Ba2Cu3O4Cl2 (space group I4/mmm) by optB88-vdW -> enthalpy of formation -1.8 eV/atom
InCl3 (space group C2/m) by LAK -> enthalpy of formation -1.5 eV/atom [measured: formation enthalpy = -128.4 kcal/mol (298 K)]
CaF2 (space group Fm-3m) by r2SCAN+D4 -> enthalpy of formation -4.3 eV/atom [measured: formation enthalpy = -1215 kJ/mol, or -4.198 eV/atom (298.15 K)]
A15 Nb3Al (space group Pm-3n) by PBEsol -> enthalpy of formation -0.2 eV/atom [measured: formation enthalpy = -77 kJ/mol (powder, 298 K, Knudsen effusion vapour pressure)]
413 MAX phase AlTi4N3 by revTPSS -> enthalpy of formation -1.6 eV/atom
BaIn2O4 (space group P21/c) by vdW-DF-cx -> enthalpy of formation -2.0 eV/atom
argyrodite-type Ag7AsS6 by LDA -> enthalpy of formation -0.1 eV/atom [measured: formation enthalpy = -201 kJ/mol (by electromotive force measurements)]
Mo2BC (space group Cmcm) by r2SCAN0 -> enthalpy of formation -0.3 eV/atom
CaMg2 (space group P63/mmc) by r2SCAN-L -> enthalpy of formation -0.1 eV/atom [measured: formation enthalpy = -9.7 kcal/mol, or -0.14 eV/atom (298 K)]
NiCr2O4 (space group Fd-3m) by r²SCAN -> enthalpy of formation -2.1 eV/atom [measured: formation enthalpy = -1375.7 kJ/mol, or -2.0369 eV/atom (cubic, 298 K)]
ZrGeTe4 (space group Cmc21) by PBEsol -> enthalpy of formation -0.5 eV/atom
Heusler Pd2ZrAl by r2SCAN+rVV10 -> enthalpy of formation -0.8 eV/atom
Heusler Rh2MnSn (space group Fm-3m), at the r²SCAN equilibrium geometry by RPA (remark: from α-Mn and white Sn) -> enthalpy of formation -0.6 eV/atom
Ba2B6O9(OH)4 (space group P21) by r2SCAN+rVV10 -> enthalpy of formation -2.5 eV/atom
B2 TiRu by PBE -> enthalpy of formation -0.8 eV/atom [measured: formation enthalpy = -154 kJ/mol (calorimetry)]
Nb2AlC MAX phase by rVV10 -> enthalpy of formation -0.5 eV/atom